Calculated properties

Crystal, Space group, Functional, Result, lab value
TlAgSe, Pnma, HSE06, calculated band-gap energy 1.0 eV, -
CdFeF4, P21/c, r2SCAN+U, ρ_calc 4.97 g/cm3, -
LiBO2, P21, HSE06, calculated band-gap energy 7.0 eV, LiBO2 (P21/c): optical gap = 7.56 eV (vacuum-UV transmission cutoff)
NiAs-type manganese monotelluride, -, r2SCAN+rVV10, largest atomic magnetic moment 4.35 μ_B; net magnetization 0.00 T; ferromagnetic stabilization energy relative to the lowest competing magnetic order -163.3 meV per magnetic atom, "ordered moment = 5 μB (NiAs type, for Mn)"
Yb2SbF7, Cmcm, PBE, ρ_calc 6.71 g/cm3; energy relative to competing phases 112 meV per atom; cohesive energy Ec 4.49 eV/atom, -
SrIn2Te2Cl2, P3m1, DD-r2SCANH with spin-orbit coupling, Eg^dir − Eg (DD-r2SCANH) 0.00 eV, -
NpPt2Ge2, Fmmm, r2SCAN, magnetic moment 0.0 μ_B/atom, -
ScIrSi2, Pnma, PBE, E_form -0.9 eV/atom, -